Computed values

When a 2D sheet of AlN (+1.6% uniaxial strain along a shortest lattice vector) is calculated with DFT (PBE), the ionization potential (IP) is 5.31 eV.
When a sheet of MgAl2H8 is calculated with DFT (PBEsol) (remark: without LO-TO splitting), the highest Γ-point phonon frequency is 2015 1/cm.
We ran DFT-LDA on Cd4HgZnS6 (space group Cm) (at 4 GPa) and found that its electron effective mass is 0.09 m_e.
When orthorhombic SnPd is calculated with PET-OMat-S (machine-learned potential), the mean atomic volume is 19.9 A^3/atom. Measurements on it find a volume of 18.74 Å³/atom (diffraction).
We ran HSE06@PBE on B20 RuSi (remark: doubtful: the step to a band edge, which was taken from another method's bands, may not hold here) and found that its calculated minimum direct energy gap is 0.451 eV. Experiment gives it a band gap of 0.31 eV (activated resistivity).
When AlP (space group P-6m2) is calculated with DFT (PBE), the formation enthalpy is -0.15 eV/atom. When AlP (F-43m) is measured, the formation enthalpy is -166.5 kJ/mol (single crystal, 298 K).
We ran DFT (PBEsol) on GeWO5 (space group I4mm) (on the lattice of SnWO5) and found that its avg. NN distance r_NN is 1.893 Å and its mean bond length between the Ge site and its 5 nearest neighbours is 1.930 Å.
When NbScO4 (space group P-4m2) is calculated with HSE06 hybrid DFT, the calculated minimum direct energy gap is 3.473 eV. Experiment gives NbScO4 (monoclinic wolframite-type, P2/c) a band gap of 4.8 eV (powder, UV-vis diffuse reflectance).
We ran PET-MAD-S 1.6 (machine-learned potential) on BaHfSiCl (space group R3m) and found that its elastic tensor component C11 is 62.67 GPa, its elastic tensor component C12 is 47.24 GPa, its elastic tensor component C13 is 43.32 GPa, its elastic tensor component C33 is 71.82 GPa and its elastic tensor component C44 is -6.47 GPa.
We ran PBE+D3(BJ) on 1T-HfSe2 and found that its calculated minimum direct energy gap is 1.382 eV. Measurements on HfSe2 (P-3m1) find a smallest direct gap of 2.02 eV (1T, reflectivity).
When a sheet of InS (-1% biaxial strain in its plane) is calculated with DFT-LDA, the harmonic average of the effective mass of holes over crystal directions is 0.576 m_e, the E_strained − E_unstrained is 1.449 meV/atom and the average in-plane stress σ_2D (+ tensile, − compressive) is -0.412 N/m.
When Co2NiTiSi2 (space group P2_1/c) (+2.4% shear strain between [100] and [010]) is calculated with DFT-LDA, the electronic density of states near the Fermi level (within about 0.4 eV) is 0.756 states/eV per atom.
We ran DFT (PBEsol) on SiO2 (space group P6_422) (-0.75% uniaxial strain along [1-100]) and found that its mean atomic volume is 13.8 A^3/atom. Experiment gives unstrained SiO2 (P6222) a volume of 13.23 Å³/atom (diffraction).
We ran DFT (PBEsol) on SnGeSeS3 (space group P1) (-0.5% uniaxial strain along [001]) and found that its electron effective mass is 0.29 m_e.
We ran DFT (PBE) on L12 Pt3Ag (space group Pm-3m) and found that its formation enthalpy is 0.03 eV/atom.
When TaZrSi2 (space group Pmc2_1) is calculated with DFT (PBEsol), the formation enthalpy is -0.74 eV/atom.
We ran GFN1-xTB (tight binding) on Ni2CoRuSi8 (space group Cmmm) and found that its lowest zone-center optical phonon frequency (negative if imaginary) is -85.74 1/cm.
When NbLaBa2O6 (space group C2/m) (+1.5% uniaxial strain along [001]) is calculated with DFT (PBE), the unit-cell edge length a is 10.62 Å, the unit-cell parameter b is 6.096 Å, the unit-cell edge length c is 6.296 Å, the crystallographic density D_x is 6.032 g/cm3, the avg. NN distance r_NN is 2.205 Å and the smallest first-neighbour distance of barium is 2.747 Å.
When a 2D sheet of GaTe (+0.75% biaxial strain in its plane) is calculated with WC, the harmonic average of the effective mass of holes over crystal directions is 1.660 m_e.
We ran MACE-MPA-0 (machine-learned potential) on GaCu2Ag (space group P4/mmm) (remark: doubtful: it relaxed to a cell whose proportions differ from the given one's by over 8%) and found that its mean atomic volume is 14.3 A^3/atom.
When Sn4S5Se3 (space group P3m1) (-0.5% biaxial strain in the (0001) plane) is calculated with PBE+D3(BJ), the calculated VBM–CBM gap is 0.28 eV. As measured, unstrained SnS1.25Se0.75 (alloy, P-3m1) has an optical gap of 1.71 eV (300 K, piezoreflectance).
When InScN2 (space group C2/m) (+1.6% biaxial strain in the (001) plane) is calculated with WC, the calculated minimum direct energy gap is 1.011 eV.
When Sc3TiN4 (space group Pm-3m) is calculated with DFT (PBE), the electronic density of states near the Fermi level (within about 0.2 eV) is 0.169 states/eV per atom.
When La2Ti2O7 (space group Cmc21) (-0.75% biaxial strain in the (001) plane) is calculated with rev-vdW-DF2, the electron effective mass is 1.68 m_e.